crystal	symmetry	case	theory	remark	result	measured
Cs2Rb2IBr3	Cm, no. 8	-	HSE06	doubtful: it includes the strain energy of another functional's geometry	mixing enthalpy with respect to P-6m2 CsRbBr2 and P-6m2 CsRbI2 6.006 meV/atom	-
CaZnHgF6	Imm2, no. 44	-	r2SCAN	-	conduction-band effective mass 0.50 mₑ	-
Ca2PdCuP2	P-6m2, no. 187	-	MACE-MPA-0 (machine-learned potential)	without LO-TO splitting	highest Γ-point phonon frequency 284 cm-1	-
BaSrZn2O4	Pmn2_1, no. 31	-	r2SCAN	-	harmonic mean of the directional hole effective masses 1.368 mₑ; Γ-point frequency of the computational cell's topmost phonon branch 662.5 cm-1; mixing enthalpy with respect to Pnma SrZnO2 and Pnma BaZnO2 12.20 meV/atom	-
Mn2FeNi	Pmm2, no. 25	pressurized to 4 GPa	r2SCAN	-	cell volume per atom 10.1 A^3/atom	-
Al2B3P4N	R3m	-	HSE06	-	calculated bandgap energy 0.00 eV	-
Mg2HgZn2S5	R3m, no. 160	-	HSEsol	-	calculated min. direct gap 2.008 eV	-
Ba4AgZn	P4/mmm, no. 123	-	PET-OMat-S (machine-learned potential)	-	C44 6.20 GPa; Poisson's ratio (Hill) 0.257; polycrystalline longitudinal sound velocity 2.233 km/s; polycrystalline transverse sound velocity 1.277 km/s; Debye characteristic temperature from elastic data 119.5 K	-
CaAl2S4	Cccm, no. 66	-	HSE06	-	calculated bandgap energy 4.86 eV	CaAl2S4 (Fddd): band gap 4.83 eV (single crystal, 13 K, optical absorption)
VRuFe4	F-43m, no. 216	-	TM	doubtful	calculated bandgap energy 0.00 eV	-
Zn5S4Te	I-4m2, no. 119	-	r2SCAN	-	enthalpy of formation -0.87 eV per atom	-
SnSeTe	P-3m1, no. 164	at the lattice parameters of TiSeTe	rVV10	-	mean nearest-neighbour (NN) spacing 2.853 Å; mean distance between the tin site and the 6 closest atoms 2.853 Å	-
orthorhombic SrCuO2	-	pressurized to 2.5 GPa	r2SCAN	-	average DOS within approximately ±0.2 eV of the Fermi level 0.166 states/eV per atom	-
CaPdCuGa	R3m, no. 160	-	HSE06	-	average DOS within approximately ±0.2 eV of the Fermi level 0.386 states/eV per atom; avg. Fermi velocity vF 8.608 10⁵ m/s	-
C15 NbCr2	Fd-3m	-1.6% uniaxial strain along [001]	PBEsol	-	average DOS within approximately ±0.2 eV of the Fermi level 1.147 states/eV per atom; energy relative to the unstrained structure 1.668 meV/atom; axial stress under uniaxial loading (tensile positive) -2.406 GPa	-
Rh2Cd3AuZn6	I4mm, no. 107	-	HSE06	-	enthalpy of formation -0.24 eV per atom	-